Calculated properties

Q: What does DFT-PBEsol give for HfTiZrSn [P4mm]?
A: The bulk resistivity × MFP, basal plane is 9.348 10⁻¹⁶ Ω m² and the ρλ along the c-axis is 20.09 10⁻¹⁶ Ω m².

Q: What does DFT (r2SCAN) give for ScCoRhSi2 [I-4m2] (remark: without LO-TO splitting)?
A: The highest optical phonon frequency at Γ is 501 1/cm.

Q: What does HSE06@PBE give for SrZn2N2 [P-3m1]?
A: The calculated band-gap energy is 1.79 eV.
Experimentally, it has a band gap of 1.6 eV (powder).

Q: What does hybrid DFT (HSE06) give for Ti2PtRhCu2Al2 [P-4m2]?
A: The calculated band-gap energy is 0.00 eV.

Q: What does rVV10 give for CdAsSe3 [R-3]?
A: The bulk modulus is 31 GPa.

Q: What does HLE17 give for Rb2MgGeTe4 [I-42m] (+1.6% biaxial strain in the (100) plane)?
A: The calculated band-gap energy is 1.29 eV.

Task: estimate the DFT (LDA) result for Mg2Sc2Ni [I4/mmm] (-2% biaxial strain in the (001) plane).
Answer: DOS within ~0.2 eV of EF 0.624 states/eV per atom and direction-averaged in-plane stress σip (positive for tension) -1.302 GPa

Task: estimate the MS2 result for ordered W0.5Mo0.5O3 [R3m] (remark: doubtful: it includes the strain energy of another functional's geometry).
Answer: E_f -1.98 eV atom⁻¹

Task: estimate the r2SCAN+SOC result for Pb3HgSe4 [P4/mmm].
Answer: DOS within ~0.2 eV of EF 0.119 states/eV per atom

Q: What does DFT (r2SCAN) give for MgSn [Pm-3m]?
A: The E_f is -0.03 eV atom⁻¹.

Task: estimate the DFT-PBEsol result for BaSrHf3O8 [Cm].
Answer: G_VRH 45.53 GPa, Hill-averaged Young's modulus 120.4 GPa, Hill-averaged Poisson ratio 0.322, speed of sound (longitudinal, polycrystalline) 4.871 km/s and polycrystalline transverse sound velocity 2.495 km/s

Task: estimate the optPBE-vdW result for Ca3SrO4 [Cmmm].
Answer: calculated Eg (direct) 3.537 eV